Within LDA, ordered ReSe0.5Te1.5 (P3m1, No. 156) is found to have a net spin moment of 0.0 Bohr magnetons per atom. MnCoPb (F-43m) (on the lattice of MnCoSb) was studied in PBEsol, where its net spin moment equals 1.1 Bohr magnetons per atom. Within PBEsol, RuCo3Si4 (R3) is found to have a net spin moment of 0.1 Bohr magnetons per atom. Within r2SCAN, MnFeCo2Ni4 (P-4m2, No. 115) (in the MnFeNi4Pt2 lattice) is found to have a net spin moment of 1.7 Bohr magnetons per atom. Within PBEsol, Co2Pd (P-3m1) (-0.75% uniaxial strain along [0001]) is found to have a net spin moment of 1.3 Bohr magnetons per atom. Cr3Fe3GaBi (Pm, No. 6) was studied in PBEsol, where its net spin moment equals 0.9 Bohr magnetons per atom. In the lab, Ni0.75Pd0.25 (alloy, Fm-3m) shows a saturation moment per atom of 0.59 μB. Within PBEsol, PdNi3 (Pmmm) is found to have a net spin moment of 0.6 Bohr magnetons per atom. Within r2SCAN, MnNiAlSn (F-43m) is found to have a net spin moment of 1.0 Bohr magnetons per atom.